Computed values

formula & symmetry & system & functional & result & observed \\
\hline
zinc telluride (ZnTe) & - & - & LDA & computed minimum direct energy gap 0.988 eV & band gap = 2.28 eV (zincblende, 300 K) \\
HgMgC$_{4}$N$_{4}$S$_{4}$ & I$\bar{4}$ & - & HSE06 & computed minimum direct energy gap 3.884 eV; hole effective mass m$_{h}$* harmonically averaged over directions 3.078 mₑ & - \\
MgO & P3m1 & +3.6% shear strain between [1-100] and [11-20] & HSE06 & computed minimum direct energy gap 5.215 eV & unstrained MgO (Fm-3m): band gap = 7.8 eV (direct) \\
Hf$_{2}$SrBaO$_{6}$ & R3 & +0.75% shear strain between [0001] and [11-20] & DD-RSH-CAM & computed minimum direct energy gap 7.605 eV & - \\
AlNaS$_{2}$ & P$\bar{3}$m1 & - & LMBJ & computed minimum direct energy gap 4.356 eV & - \\
Pb$_{2}$SeTe & P$\bar{6}$m2 & - & LDA & computed minimum direct energy gap 0.731 eV & PbSe0.5Te0.5 (alloy, Fm-3m): band gap = 0.3 eV (300 K, optical gap) \\
BiKSe$_{2}$ & R3m & at 4.5 GPa & TASK & computed minimum direct energy gap 2.483 eV & BiKSe2 (alloy, Fm-3m) at ambient pressure: band gap = 0.84 eV (diffuse reflectance) \\
RbKO2 & C2/c & +1.5% uniaxial strain along [001] & HSE06 & computed minimum direct energy gap 3.710 eV; E$_{strain}$ 0.471 meV/atom; stress along the uniaxial loading direction (positive for tension) 0.490 GPa & - \\